Within HSE06, W2ScLuN6 (space group C2/c, No. 15) is found to have a calculated band gap of 3.11 eV.
Within HSE06, GaLiAs2O7 (space group C2, No. 5) is found to have a volume of 11.3 Å³ per atom.
Within r2SCAN+rVV10, MgLiSb (space group Pnma, No. 62) is found to have a volume of 23.5 Å³ per atom.
Within r2SCAN, As8O11 (space group P1, No. 1) is found to have a calculated least direct gap of 2.31 eV.
Within r2SCAN+rVV10, CdCs2GeTe4 (space group I-42m, No. 121) is found to have a shear modulus of 10 GPa and a Young's modulus of 25.5 GPa.
Zn2Li3NaCl8 (space group P1, No. 1) was studied in r2SCAN+rVV10, where its hydrostatic piezoelectric coefficient equals 1.4 pC/N, its largest piezoelectric shear coefficient equals 54.7 pC/N and its largest coupling of a shear thickness vibration equals 23.8 %.
MgIn2Te4 (space group I-42m) was studied in rev-vdW-DF2, where its net magnetic moment equals 0.00 μB per atom.
Within optB86b-vdW, HgF2 (space group Fm-3m) is found to have a volume of 14.5 Å³ per atom. In experiments on it, the volume is 14.17 Å³/atom (diffraction).